Compound & Symmetry & System & expt. & Method & Remark & Result \\
\hline
chalcopyrite CdSiAs2 & I-42d & Zr substituting for Cd, 1 in 8 & - & r²SCAN & - & a 5.934 Å; unit-cell edge length c 10.95 Å; average distance from the dopant site to its 4 nearest neighbors 2.652 Å; change in cell volume per atom 0.600 % \\
Zn8SeTe7 & P3m1 & Li substituting for Zn (site 5 of 8), 1 in 24 & - & r²SCAN & - & a 4.266 Å; unit-cell edge length c 28.27 Å; average distance from the dopant site to its 4 nearest neighbors 2.672 Å; change in cell volume per atom 0.008 % \\
Ta3Mo5 & P4/mmm & - & - & r²SCAN & - & a 6.402 Å; unit-cell edge length c 3.201 Å \\
tetragonal Ir$_{2}$CuO$_{6}$ & P4$_{2}$/mnm & S-for-O substitution (site 1 of 2), site fraction 1/24 & - & r²SCAN & - & a 4.494 Å; unit-cell edge length c 9.431 Å; average distance from the dopant site to its 3 nearest neighbors 2.152 Å; change in cell volume per atom 2.322 % \\
orthorhombic BaPbO$_{3}$ & Imma & Se-for-O substitution (5-fold site), site fraction 1/18 & - & r²SCAN & - & a 6.055 Å; unit-cell parameter b 8.896 Å; unit-cell edge length c 6.175 Å; average distance from the dopant site to its 2 nearest neighbors 2.553 Å; change in cell volume per atom 5.358 % \\
tetragonal InGaWO$_{6}$ & P-42$_{1}$m & Zn-for-Ga substitution, site fraction 1/4 & - & r²SCAN & - & a 4.711 Å; unit-cell edge length c 9.268 Å; average distance from the dopant site to its 6 nearest neighbors 2.080 Å; change in cell volume per atom 1.067 % \\
rhombohedral Mg$_{2}$InCr$_{3}$S$_{8}$ & R-3m & Ni-for-Cr substitution, site fraction 1/6 & - & r²SCAN & not the ground state & a 7.245 Å; unit-cell edge length c 18.07 Å; average distance from the dopant site to its 6 nearest neighbors 2.405 Å; change in cell volume per atom -0.775 % \\
CdHgZn2Te4 & Pmm2 & Mg substituting for Zn, 1 in 8 & - & r²SCAN & - & a 4.487 Å; unit-cell parameter b 8.968 Å; unit-cell edge length c 6.390 Å; average distance from the dopant site to its 4 nearest neighbors 2.793 Å; change in cell volume per atom 1.056 % \\
trigonal Cs$_{2}$PdTeO$_{6}$ & P-3m1 & - & - & r²SCAN & - & a 6.442 Å; unit-cell edge length c 5.350 Å \\
PbCd3Se2Te2 & Amm2 & - & - & HSE06 & - & a 4.480 Å; unit-cell parameter b 10.11 Å; unit-cell edge length c 11.57 Å; mass density 6.068 g/cc; mean distance to the closest neighbouring atom 2.743 Å; shortest interatomic distance 2.645 Å \\
NbPd & - & (101) film, about 9 Å thick ({111} on the underlying cubic axes) & - & PBEsol & - & a 2.779 Å; unit-cell parameter b 4.927 Å; mean distance to the closest neighbouring atom 2.743 Å; distance between the outermost atomic planes 6.843 Å \\
CoRh2Te4 & - & (001) film, about 12 Å thick (on the ordered crystal's own axes) & - & PBEsol & - & a 3.949 Å; unit-cell parameter b 12.46 Å; mean distance to the closest neighbouring atom 2.544 Å; distance between the outermost atomic planes 10.64 Å \\
tetragonal Rh$_{2}$PtNi & P4/mmm & Fe-for-Ni substitution, site fraction 1/8 & - & r²SCAN & - & a 3.775 Å; unit-cell edge length c 3.803 Å; average distance from the dopant site to its 12 nearest neighbors 2.681 Å; change in cell volume per atom 0.314 % \\
orthorhombic La$_{4}$GeTe$_{3}$ & Cmmm & Se-for-Te substitution (site 2 of 2), site fraction 1/12 & - & r²SCAN & - & a 9.146 Å; unit-cell parameter b 12.87 Å; unit-cell edge length c 4.523 Å; average distance from the dopant site to its 6 nearest neighbors 3.117 Å; change in cell volume per atom -1.121 % \\
orthorhombic ordered Sn$_{0.25}$Ge$_{0.75}$O$_{2}$ & Pmmm & Bi-for-Ge substitution (site 3 of 3), site fraction 1/9 & - & r²SCAN & - & a 3.017 Å; unit-cell parameter b 6.484 Å; unit-cell edge length c 6.459 Å; average distance from the dopant site to its 6 nearest neighbors 2.126 Å; change in cell volume per atom 5.021 % \\
hexagonal LuAuSi & P-6m2 & - & a = 4.267, c = 7.151 Å (diffraction) & r²SCAN & - & a 4.281 Å; unit-cell edge length c 7.184 Å; mass density 11.65 g/cc; mean distance to the closest neighbouring atom 2.653 Å; shortest interatomic distance 2.521 Å \\
tetragonal W$_{5}$Mo & P4/mmm & - & - & r²SCAN & - & a 3.163 Å; unit-cell edge length c 9.509 Å; mass density 17.72 g/cc; mean distance to the closest neighbouring atom 2.740 Å; shortest interatomic distance 2.738 Å \\
D019 Mn$_{3}$Ge & - & Be-for-Ge substitution, site fraction 1/6 & - & r²SCAN & - & a 5.401 Å; unit-cell edge length c 4.356 Å; average distance from the dopant site to its 12 nearest neighbors 2.655 Å; change in cell volume per atom -2.140 % \\
tetragonal YVO$_{4}$ & I4$_{1}$/amd & W-for-Y substitution, site fraction 1/6 & - & PBEsol & - & a 6.980 Å; unit-cell edge length c 6.266 Å; change in cell volume per atom -3.218 % \\
trigonal NbWSe$_{2}$Te$_{2}$ & P3m1 & vanadium-for-Nb substitution (next to 3 Se and 3 Te), 16.7% V doping & - & rev-vdW-DF2 & - & a 3.481 Å; unit-cell edge length c 26.98 Å; average distance from the dopant site to its 6 nearest neighbors 2.625 Å; change in cell volume per atom -0.556 % \\
Zr4NbAu3 & P4/mmm & Pd substituting for Au (8-fold site), 1 in 12 & - & r²SCAN & - & a 3.328 Å; unit-cell edge length c 14.37 Å; average distance from the dopant site to its 8 nearest neighbors 2.951 Å; change in cell volume per atom -0.345 % \\
tetragonal HfZrCN & I-4m2 & - & - & r²SCAN & - & a 4.618 Å; unit-cell edge length c 9.224 Å; mass density 9.987 g/cc; mean distance to the closest neighbouring atom 2.290 Å; shortest interatomic distance 2.282 Å \\
Pd3 S1 Se1 Te4 & Cm & - & - & r²SCAN & - & a 12.39 Å; unit-cell parameter b 3.950 Å; unit-cell edge length c 8.677 Å \\
monoclinic MgLa$_{2}$TiO$_{6}$ & C2/m & - & - & HSE06 & - & a 9.610 Å; unit-cell parameter b 5.524 Å; unit-cell edge length c 5.576 Å \\